Na5Cl4Br (R-3m), -2.25% biaxial strain in the (0001) plane, other dimensions held by PET-OMat-S (machine-learned potential) -> strain energy per atom 4.141 meV/atom, avg. in-plane stress (+ = tension) -1.322 GPa
Mn2PdAu (Fm-3m) by LDA (remark: not the ground state) -> DOS near EF (about ±0.2 eV) 0.697 states/eV per atom, average Fermi velocity 5.261 10⁵ m/s, spin polarization ratio near the Fermi energy -54.05 %, largest single-site spin moment (m_max) 3.604 Bohr magnetons, C11 161.7 GPa, C12 162.8 GPa
gamma-molybdenum monocarbide (P-6m2) by LDA -> volume 10.0 Å3/atom
ordered Al0.25In0.5Ga0.25N (Cm) by r²SCAN (remark: doubtful: it includes the strain energy of another functional's geometry) -> E_f -0.58 eV/atom
KLuS2 (potassium lutetium sulfide) (R-3m) by r²SCAN -> total (electronic + ionic) dielectric constant 10.9
cubic rhenium(VI) oxide, at a pressure of 10 GPa by GGA-PBEsol -> polarization-averaged intraband plasma energy 5.901 eV, orientationally averaged ρλ figure of merit 12.86 10⁻¹⁶ Ω m²; vs observed: ReO3 (Pm-3m) at ambient pressure: plasma energy 5.5 eV
CaAl2 (I4/mmm), cell parameters taken from CaCd2 by MS2 -> average Fermi velocity 8.969 10⁵ m/s
ordered Ga0.5In1.5O3 (Pm), under uniaxial strain of +3% in the [100] direction by mBJ -> average electron effective mass 0.30 m_0
Nb2VN3 (P-6m2) by r²SCAN (remark: doubtful: it includes the strain energy of another functional's geometry) -> E_f -1.28 eV/atom
TiSn5N8 (F-43m) by PET-OMAD-S (machine-learned potential) (remark: without LO-TO splitting) -> highest-frequency Γ mode without LO–TO splitting 737 cm-1
Cs2RbI3 (I4/mmm) by SevenNet-l3i5 (machine-learned potential) -> E_f -1.64 eV/atom
beta-bismuth(I) iodide (C2/m), under uniaxial strain of +2% in the [100] direction by PBE+D3(BJ) -> longest Bi–neighbour distance in the first coordination sphere 3.128 angstrom, average transverse strain -0.627 %
Sr2RuSnO6 (P4/mmm) by MACE-MPA-0 (machine-learned potential) -> lowest zone-centre optic mode frequency (negative when imaginary) -160.2 cm-1
SnZnTe2 (R-3m) by PET-OMAD-S (machine-learned potential) -> C44 23.57 GPa
ordered GaP0.5As0.5 (P3m1) by PBEsol+D3(BJ) (remark: without LO-TO splitting) -> highest-frequency Γ mode without LO–TO splitting 365 cm-1
Mg4PdZn (C2/m), under uniaxial strain of +1% in the [010] direction by GGA-PBE -> a-axis length 10.62 angstrom, cell length b 3.355 angstrom, c-axis length 6.650 angstrom, D_calc 3.975 g/cm³, mean nearest-neighbour distance 2.774 angstrom, shortest Pd–X distance (X in the first shell) 2.758 angstrom
Sn2GeTe3 (P-3m1), +2% strain along the [0001] axis, no transverse cell relaxation by r²SCAN (remark: doubtful) -> strain energy per atom 2.728 meV/atom
AuAg9In2 (P4/mmm), (100) in-plane biaxial strain of +1.2% by GGA-PBEsol -> c-axis length 12.30 angstrom, D_calc 11.03 g/cm³, mean nearest-neighbour distance 2.879 angstrom, shortest Au–X distance (X in the first shell) 2.850 angstrom, longest Au–neighbour distance in the first coordination sphere 2.924 angstrom, εzz (z normal to the (100) plane) -1.504 %
Pd3Ag3Sn2 (Pmm2), -0.8% biaxial strain in the (100) plane by LDA -> DOS near EF (about ±0.2 eV) 0.414 states/eV per atom
Bi2Al2As3I3, isolated sheet by HSE -> calculated E_gap 1.42 eV
GeTiCSn (Pmm2) by PET-OMat-S (machine-learned potential) -> volume 19.8 Å3/atom
Pb3ZrTi2O9 (Pmm2), +1.6% biaxial strain in the (001) plane by GGA-PBE (remark: doubtful) -> c-axis length 4.450 angstrom
KHF2 (I4/mcm), +1.5% uniaxial strain along [100], other dimensions held by LDA (remark: without LO-TO splitting) -> highest-frequency Γ mode without LO–TO splitting 1742 cm-1; vs observed: unstrained KHF2 (I4/mcm): highest zone-centre phonon 1450 cm⁻¹ (infrared absorption between 90 and 293 K)
ordered Cd0.5Hg0.5Se0.25Te0.75 (Cm), under +1.12% shear between [100] and [010] by PET-MAD-S 1.6+D3(BJ) (machine-learned potential) -> strain energy per atom 0.138 meV/atom, shearing stress 0.113 GPa
CSi3 (P3m1) by GGA-PBEsol -> volume 14.6 Å3/atom
kyawthuite (bismuth antimonate) by PBE+D3(BJ) -> average electron effective mass 0.72 m_0
WN2 (tungsten dinitride) (P-6m2), +2% strain along the [1-100] axis, no transverse cell relaxation by GGA-PBEsol -> total (electronic + ionic) dielectric constant 13.9
HfSiGe2 (P-4m2) by r²SCAN -> E_f 0.35 eV/atom
TiWO5 (Pmc2_1), (001) in-plane biaxial strain of +2% by GGA-PBE -> volume 17.1 Å3/atom
SnSeClI (Cm) by PBE+D3 -> DOS near EF (about ±0.4 eV) 0.237 states/eV per atom
LiAlPI (P6_3mc), (0001) in-plane biaxial strain of -1% by GGA-PBEsol (remark: doubtful) -> DOS near EF (about ±0.2 eV) 0.156 states/eV per atom
Tl3CeF6 (Fm-3m), at 0.5 GPa by GGA-PBEsol -> a-axis length 9.610 angstrom, D_calc 6.491 g/cm³, mean nearest-neighbour distance 2.493 angstrom, shortest Ce–X distance (X in the first shell) 2.219 angstrom, longest Ce–neighbour distance in the first coordination sphere 2.219 angstrom, volumetric change -1.533 %